DFT results

CaSnCd2O4 (Pm)
functional: DFT (PBEsol)
V/N: 17 Å³ per atom

hexagonal La2O3 (P-3m1), shear strain of +3% between the [1-100] and [0001] directions
functional: hybrid DFT (HSE06)
electron band mass: 1.02 m_0

CuMnO2 (P-1), uniaxial [100] strain of +2%
functional: DFT (PBEsol)
direction-averaged hole mass m_h (harmonic mean): 1.675 m_0
largest local magnetic moment (spin contribution): 3.488 Bohr magnetons
strain energy E_s: 2.376 meV/atom
σ_uniaxial (tensile > 0): 3.574 GPa
experiment: unstrained CuMnO2 (triclinic low-temperature crednerite (C-1 setting), P-1): ordered moment 3.03 μB (for Mn, 4 K, neutron powder diffraction)

Na4SeO5 (I4), fixed Na4TeO5 cell
functional: HSE06+BSE
E_B of the lowest-lying direct exciton: 2.250 eV
optical gap (lowest bright exciton): 2.516 eV

Ir8Si (I4/mmm), fixed Ni8Si cell
functional: optB88-vdW
calculated bandgap: 0.0 eV

Zr4HgC2Bi (P-6m2)
functional: SOGGA
spectral reflectance at 589 nm: 51.35 %
index of refraction n for 589 nm light: 2.564
k (589 nm): 2.894
index of refraction n for 193 nm light: 1.667
k (193 nm): 2.325

B5PBi2Sb2 (Imm2)
functional: DFT (r2SCAN)
V/N: 18 Å³ per atom

GaB2As3 (P63mc), ε_biax = +1% in the (0001) plane, all other strains zero
functional: DFT (PBEsol)
density of states within about 0.4 eV of the Fermi energy: 0.101 states/eV per atom
strain energy E_s: 2.465 meV/atom
direction-averaged in-plane stress σ_ip (positive for tension): 2.438 GPa

B1 NaF, ε_biax = -1.6% in the (001) plane
functional: SevenNet-l3i5 (machine-learned potential)
V/N: 13 Å³ per atom
experiment: unstrained NaF (Fm-3m): volume 12.44 Å³/atom (303 K, diffraction)

ZrPt3Se5Te3 (P3m1)
functional: vdW-DF-cx
remark: doubtful: it includes the strain energy of another functional's geometry
formation energy: -0.4 eV/atom

InAlAs2 (P3m1), ε_biax = -3% in the (11-20) plane
functional: evGW0@r2SCAN
calculated smallest direct gap: 1.663 eV

Co6Sn5Al (Cmmm)
functional: MACE-MPA-0 (machine-learned potential)
bulk modulus K: 127 GPa

TaAu5 (P4/mmm), uniaxial [100] strain of +1.5%
functional: OFR2
density of states within about 0.2 eV of the Fermi energy: 0.433 states/eV per atom
strain energy E_s: 1.212 meV/atom
σ_uniaxial (tensile > 0): 1.577 GPa

CIN (R3m), at 1 GPa
functional: HSE06+D3
calculated smallest direct gap: 5.736 eV
direction-averaged hole mass m_h (harmonic mean): 2.020 m_0

MoRu3Si2 (P4/mmm)
functional: SevenNet-l3i5 (machine-learned potential)
V/N: 13 Å³ per atom

CdInAsS (R3m)
functional: SOGGA
lowest zone-centre optic mode frequency (negative when imaginary): 40.27 cm-1